We ran PBEsol on CuAuAgIn in P4/mmm (2 + 2 superlattice) and found that its E_f is -0.07 eV/atom.
We ran r2SCAN on NiCuAl2 in P4/mmm (remark: doubtful: it includes the strain energy of another functional's geometry) and found that its E_f is -0.48 eV/atom.
We ran PBEsol on AlInGa2Sb4 in Pm (3 + 3 superlattice) and found that its E_f is -0.08 eV/atom.
When ordered YTa0.5Nb0.5O4 in No. 1 (1/1 superlattice) is calculated with PW91 (remark: doubtful: it includes the strain energy of another functional's geometry), the E_f is -3.21 eV/atom.
We ran LDA on AsBaBr in No. 9 (remark: doubtful: it includes the strain energy of another functional's geometry) and found that its E_f is -1.13 eV/atom.
When C2TaTiVW in No. 6 (2/2 superlattice) is calculated with r2SCAN, the E_f is -0.57 eV/atom.
When ordered Hf0.5Zr0.5N in No. 187 is calculated with PET-MAD-S 1.6 (machine-learned potential), the E_f is -1.95 eV/atom.
When CuP2YZn in No. 156 is calculated with LDA (remark: doubtful: it includes the strain energy of another functional's geometry), the E_f is -0.81 eV/atom.
When C2NbTaV in No. 160 is calculated with MACE-MPA-0 (machine-learned potential), the E_f is -0.53 eV/atom.
We ran RPBE on ordered Hf0.5Ti0.5TaN2 in No. 10 (remark: doubtful: it includes the strain energy of another functional's geometry) and found that its E_f is -1.09 eV/atom.
We ran PET-MAD-S 1.6+D3(BJ) (machine-learned potential) on ordered GeTe0.5S1.5 in No. 5 and found that its E_f is -0.36 eV/atom.
When ordered Hf0.5Zr0.5VSiGe in No. 25 (2/2 superlattice) is calculated with LDA, the E_f is -0.36 eV/atom.
When a nanosheet of SeTeW is calculated with PET-OMat-S (machine-learned potential) (remark: doubtful: it includes the strain energy of another functional's geometry), the E_f is -0.28 eV/atom.
We ran MACE-MPA-0 (machine-learned potential) on NbO4Sc in No. 65 and found that its E_f is -3.14 eV/atom.
We ran PET-OMat-S (machine-learned potential) on a nanosheet of GeSb2Te4 (remark: doubtful: it includes the strain energy of another functional's geometry) and found that its E_f is -0.10 eV/atom.
When CsHfLaO6Zr in No. 8 (1/1 superlattice) is calculated with r2SCAN, the E_f is -3.45 eV/atom.
We ran PBEsol on Si6GeCSn4 in Pm (1 + 1 superlattice) and found that its E_f is 0.25 eV/atom.
When RhGe in Pnma is calculated with SCAN (remark: doubtful: it includes the strain energy of another functional's geometry), the E_f is -0.66 eV/atom. In experiments on RhGe (Pnma), the formation enthalpy is -110 kJ/mol, or -0.59 eV per atom (by direct synthesis calorimetry).
We ran PET-OMAD-S (machine-learned potential) on a nanosheet of PtSe2 (remark: doubtful: it includes the strain energy of another functional's geometry) and found that its E_f is -0.37 eV/atom.
When ordered Cd0.5Zn0.5O in No. 156 is calculated with PBE+D3 (remark: doubtful: it includes the strain energy of another functional's geometry), the E_f is -1.19 eV/atom.
When ordered Ba1.5Sr0.5Bi in No. 71 is calculated with optB88-vdW, the E_f is -0.86 eV/atom.
When ordered Hf0.5Zr0.5Ge0.5Si0.5O4 in No. 82 (1/1 superlattice) is calculated with r2SCAN, the E_f is -3.15 eV/atom.
We ran PBEsol on Ti2TaNbRu4 in P4/mmm (2 + 2 superlattice) and found that its E_f is -0.50 eV/atom.
When ordered Hf0.5Zr0.5SSe in No. 6 is calculated with r2SCAN (remark: doubtful: it includes the strain energy of another functional's geometry), the E_f is -1.68 eV/atom.